First-principles data

According to r2SCAN+rVV10, Be4OF6 (R3) has an atomic volume of 9.0 Å^3/atom.
According to r2SCAN meta-GGA, Cs3Sn2Br7 (I4/mmm) has an atomic volume of 41.9 Å^3/atom.
At the r2SCAN+rVV10 level, Ba2La6O11 (R-3m) shows an atomic volume of 17.3 Å^3/atom.
According to DFT (PBE), Ir2NbGa (P63/mmc) has an atomic volume of 16.2 Å^3/atom.
According to DFT (PBE), Li3CuMn2S4 (I-42m) has an atomic volume of 18.2 Å^3/atom.
According to r2SCAN+U, HgZn3CrCl8 (C2) has an atomic volume of 24.8 Å^3/atom.
According to r2SCAN+U, alpha-NiMoO4 has an atomic volume of 12.3 Å^3/atom.
According to r2SCAN meta-GGA, FeAu3Al6 (P3m1) has an atomic volume of 16.4 Å^3/atom.
At the r2SCAN meta-GGA level, RuV2O6 (P42/mnm) shows an atomic volume of 9.9 Å^3/atom.
According to r2SCAN meta-GGA, CsNaCdO2 (P21/c) has an atomic volume of 19.2 Å^3/atom.
At the r2SCAN+U level, Li4FeCl6F (F-43m) shows an atomic volume of 21.6 Å^3/atom.
At the r2SCAN+rVV10 level, NiSiSe (Pca21) shows an atomic volume of 15.2 Å^3/atom.
At the r2SCAN+U level, K3CoO2 (P42/mnm) shows an atomic volume of 21.4 Å^3/atom.
According to r2SCAN+rVV10, KNbWO6 (Ima2) has an atomic volume of 15.6 Å^3/atom.
At the r2SCAN meta-GGA level, GaO (C2/m) shows an atomic volume of 12.5 Å^3/atom.
At the DFT (PBE) level, Eu7O5(OH)4 (R-3m) shows an atomic volume of 14.4 Å^3/atom.
At the r2SCAN meta-GGA level, Be2OF2 (I-4m2) shows an atomic volume of 8.6 Å^3/atom.
According to r2SCAN+rVV10, IrVO4 (I41md) has an atomic volume of 10.2 Å^3/atom.
According to r2SCAN meta-GGA, Sc2NiSi6 (I4/mmm) has an atomic volume of 15.7 Å^3/atom.
At the r2SCAN meta-GGA level, NaPtPb (P4/nmm) shows an atomic volume of 25.1 Å^3/atom.
According to r2SCAN+U, Ba2NbVO6 (I4/mmm) has an atomic volume of 13.3 Å^3/atom.
According to r2SCAN+rVV10, La2CuAuSe4 (P2/c) has an atomic volume of 24.2 Å^3/atom.
According to r2SCAN meta-GGA, NaLi2N (P63/mmc) has an atomic volume of 11.6 Å^3/atom. As measured, NaLi2N (Cmmm) has a volume of 13.53 Å³/atom (diffraction).
At the r2SCAN meta-GGA level, MnCoB2 (P21/m) shows an atomic volume of 8.0 Å^3/atom.
According to r2SCAN meta-GGA, TaNiB (Cmcm) has an atomic volume of 11.0 Å^3/atom.
According to HSE06 hybrid DFT, Ba2CuAlS4 (Fddd) has an atomic volume of 24.8 Å^3/atom.
At the r2SCAN+rVV10 level, Mg(OH)2 (C2) shows an atomic volume of 8.0 Å^3/atom. In the lab, Mg(OH)2 (P-3m1) shows a volume of 8.20 Å³/atom (diffraction).
According to r2SCAN+rVV10, AgGaI4 (I-4) has an atomic volume of 38.3 Å^3/atom.
According to optB86b-vdW, KBaSb (P63/mmc) has an atomic volume of 37.8 Å^3/atom.
According to r2SCAN+rVV10, Cs3BAs2 (C2/c) has an atomic volume of 38.3 Å^3/atom.
At the r2SCAN+U level, Zn4CoO5 (P3m1) shows an atomic volume of 11.8 Å^3/atom.
At the r2SCAN meta-GGA level, Ag2ReF6 (P-31m) shows an atomic volume of 15.2 Å^3/atom.